Calculations on CoPtNi2 [P4/mmm, tetragonal] with EAM (force field) yield an elastic stiffness c44 of 96.62 GPa, an isotropic Poisson ratio (VRH) of 0.359, a speed of sound (longitudinal, polycrystalline) of 4.656 km/s, an aggregate shear-wave velocity VS of 2.184 km/s and a Debye temperature from elastic wave velocities of 323.6 K. With r2SCAN+SOC, we obtain for CoPt5 [P4/mmm] a density of states N(E) averaged over approximately EF ± 0.2 eV of 1.177 states/eV per atom, a largest on-site spin moment of 2.165 μ_B and a largest single-atom μ_orb (magnitude) of 0.066 μ_B. Calculations on 4H-Ag [P63/mmc] (+1% uniaxial strain along [11-20]) with MACE-MPA-0 (machine-learned potential) yield an average volume per atom of 18.1 Å3/atom. As measured, unstrained Ag (P63/mmc) has a volume of 18.04 Å³/atom (diffraction). Calculations on MgTaOs2 [P4/mmm, tetragonal] with PBEsol+SOC yield an elastic stiffness c13 of 142.5 GPa, an elastic stiffness c33 of 276.4 GPa, an elastic stiffness c44 of 113.4 GPa, an isotropic Poisson ratio (VRH) of 0.280, a speed of sound (longitudinal, polycrystalline) of 4.721 km/s and an aggregate shear-wave velocity VS of 2.611 km/s.